Boltzmann equation in r2SCAN gives ZnPt₂O₅ [Pmn2₁] (temperature: 300) a r2SCAN direction-averaged lattice thermal conductivity κL at room temperature of 27.8 W m⁻¹ K⁻¹, a 300 K lattice thermal conductivity (LTC) in the lowest-κ direction from r2SCAN Boltzmann transport calculations of 11.71 W m⁻¹ K⁻¹, a lattice thermal conductivity anisotropy ratio κ_max/κ_min at room temperature (BTE, r2SCAN) of 4.54, a mean relative spectral width of the phonon modes at room temperature from Boltzmann transport theory at the r²SCAN level of 0.66 % and an off-diagonal fraction κOD/κL at room temperature (BTE, r2SCAN) of 0.66 %.
r2SCAN predicts that Ho₅Si₃C [P6₃/mcm] has an intermediate principal plasma energy normalized to the largest of 0.41, a solar absorptivity of a planar surface of 52 %, a daylight transmittance at a film thickness of 10 nm of 28 %, a plasmonic figure of merit −ε′/ε″ at 633 nm of 0.00, a reflectance at 633 nm of 41 % and a reflectance contrast between polarisations at 633 nm of 7 points.
r2SCAN predicts that TaBeB [P6̄m2] has a G-modulus of 239 GPa and an elastic modulus of 546 GPa.
r2SCAN gives the (110) ScTiSbO₆ surface [P4₂nm] an ionization energy of 7.81 eV.
r2SCAN+rVV10 predicts that Sr4AsN4 [C2] has a mass density of 4.43 g/cm^3, a formation energy with respect to competing phases of 105 meV atom⁻¹ and an E_coh per atom of 4.16 eV atom⁻¹.
anisotropic Eliashberg theory in r2SCAN gives Ni₂Be₆Si [I4₁/amd] a Tc within anisotropic Migdal-Eliashberg theory at the r2SCAN level of 0.0 K.
r2SCAN+rVV10 gives DyTcB₂ [Pnma] (remark: 4f moments left out) a total magnetic moment per atom of 0.00 μB per atom.
r2SCAN+rVV10 predicts that a (112̄0) slab of WSeS (tungsten sulfide selenide) [P6̄m2] has a γ_surf of 2.03 J m-2.
r2SCAN+rVV10 predicts that the (001) surface of TiTaS4 [P2/m] has an electron work function of 5.47 eV.
HSE06 predicts that Ag2ZnO2 [P41212] has a calculated bandgap energy of 1.31 eV.
r2SCAN gives TcRuB4 [Pmmn] a G-modulus of 245 GPa and an elastic modulus of 585 GPa.
HSE06 gives ZnGa₂ZrN₄ [P3m1] (temperature: 300) a κL along c at room temperature (HSE06, phonon BTE) of 14.27 W m⁻¹ K⁻¹.
r2SCAN gives Ba₃MgGeN₄ [Pnna] a K0 of 71 GPa.
PBEsol gives the (110) Ta₄O surface [C2/m] an electron work function of 4.48 eV.
r2SCAN+rVV10 gives TcGa₂Sn [P2₁/c] a K0 of 116 GPa.
r2SCAN gives Ca₄YScN₄ [P3̄m1] a total magnetic moment per atom of 0.00 μB per atom.
PBEsol predicts that Au₃Si₄P₄H [R3m] has a K0 of 63 GPa.
Boltzmann equation in r2SCAN+rVV10, with I's mass set to 35.5 gives Zn₂SbI [I4̄2d] (temperature: 300, mass of: I, mass: 35.5) a relative coherence contribution to the lattice thermal conductivity at room temperature (BTE, r2SCAN, one element's mass changed) of 16.75 %, a four-phonon contribution to the total scattering rate of heat-carrying phonons at room temperature with one element's mass modified (BTE, r2SCAN) of 26.7 %, a Λ50 at room temperature (phonon BTE, r2SCAN, mass of one element changed) of 26.3 nm, an a-axis lattice thermal conductivity κ_lat at room temperature with mass substitution on one element (r2SCAN, phonon BTE) of 0.88 W m⁻¹ K⁻¹, a κl,b (300 K, BTE, r2SCAN, mass substitution on one element) of 0.88 W m⁻¹ K⁻¹ and a κL along c at room temperature (r2SCAN BTE, mass of one atomic species changed) of 0.97 W m⁻¹ K⁻¹.
r2SCAN+rVV10 gives InSbSi2Se6 [P-31c] a mass density of 4.95 g/cm^3, a formation energy with respect to competing phases of 14 meV atom⁻¹ and an E_coh per atom of 3.62 eV atom⁻¹.
HSE06 gives InSBr [Pmmn] a calculated minimum vertical gap between the valence and conduction bands of 2.78 eV, a mass density of 4.10 g/cm^3 and a formation energy with respect to competing phases of 14 meV atom⁻¹.
HSE06 predicts that MgHfN2 [I41/amd] has an atomic volume of 11.2 Å3/atom.
G0W0 from r2SCAN gives KHgZnF₆ [F4̄3m] a quasiparticle band narrowing at the Fermi energy (G₀W₀ on top of r²SCAN) of -1 %, an occupied quasiparticle bandwidth from one-shot GW on r2SCAN of 6.56 eV and a G0W0 quasiparticle weight at the Fermi level (r2SCAN starting point) of 0.51.
r2SCAN predicts that SrCa₂Zn₄ON₄ [R3m] has a mass density of 5.33 g/cm^3, a formation energy with respect to competing phases of 12 meV atom⁻¹ and an E_coh per atom of 3.76 eV atom⁻¹.
r2SCAN+rVV10 gives C15 TaV₂ [Fd3̄m] a G-modulus of 32 GPa and an elastic modulus of 93 GPa. When it is measured, the shear modulus is 47.8 GPa (10 K, resonant ultrasound spectroscopy). When TaV2 (alloy, Im-3m) is measured, the Young's modulus is 143.8 GPa (295 K, resonant ultrasound spectroscopy).
PBEsol, with HSE06's band energies gives 2H-GeSi (carriers: holes) a full-matrix-element hole mobility along the axis where it is largest of 5700 cm²/(V s), an in-plane hole mobility (ab plane of a tetragonal, trigonal or hexagonal crystal) of 5700 cm²/(V s), a mobility of holes in the c direction for tetragonal, trigonal or hexagonal symmetry of 1900 cm²/(V s), a hole weighted mobility μw (mobility × DOS mass^(3/2)) of 650 cm²/(V s), a hole transport lifetime τtr of 840 fs and a thermopower magnitude at a hole density of 10¹⁸ cm⁻³ from the same model of 250 μV/K.
r2SCAN gives AlTaO₄ (aluminum orthotantalate) [P2/c] a K0 of 231 GPa.
r2SCAN predicts that Lu₂ZnS₄ [R3̄m] has a mass density of 5.73 g/cm^3, a formation energy with respect to competing phases of 21 meV atom⁻¹ and an E_coh per atom of 5.06 eV atom⁻¹.
Boltzmann equation in PET-MAD, on a structure that the potential relaxed and DFT didn't gives K₂BiSc₅Te₁₀ [C2/m] (temperature: 300) a mean lattice thermal conductivity κL at room temperature (BTE, machine learning potential) of 1.01 W m⁻¹ K⁻¹, a lattice thermal conductivity along the most conductive direction at room temperature from the Boltzmann transport equation with a machine-learned potential of 1.66 W m⁻¹ K⁻¹, a lattice thermal conductivity along the least conductive direction at room temperature (BTE, machine-learned potential) of 0.45 W m⁻¹ K⁻¹, a ratio of maximum to minimum directional lattice thermal conductivity at room temperature from the Boltzmann transport equation with a machine learning interatomic potential of 3.67, an average isotopically pure lattice thermal conductivity at room temperature (BTE, machine-learning potential) of 1.02 W m⁻¹ K⁻¹ and an average phonon broadening relative to mode frequency at room temperature from the BTE with a machine-learning force field of 2.68 %.
r2SCAN+rVV10 predicts that B1 dysprosium monoarsenide has a formation energy of -1.84 eV atom⁻¹. When it is measured, the formation enthalpy is -78.1 kcal/mol, or -1.69 eV/atom (NaCl structure).
r2SCAN predicts that the (010) BeB₂CN₄ surface [Pmn2₁] has a γ_surf of 1.74 J m-2.
linear response in r2SCAN predicts that Li₅Si₃ [R3̄m] (spin-orbit: if heavy) has a total EPC strength of 0.55.
G0W0 from r2SCAN, before the exciton predicts that Si3O6S [Cmm2] has a calculated G0W0 band gap without excitonic effects of 3.78 eV.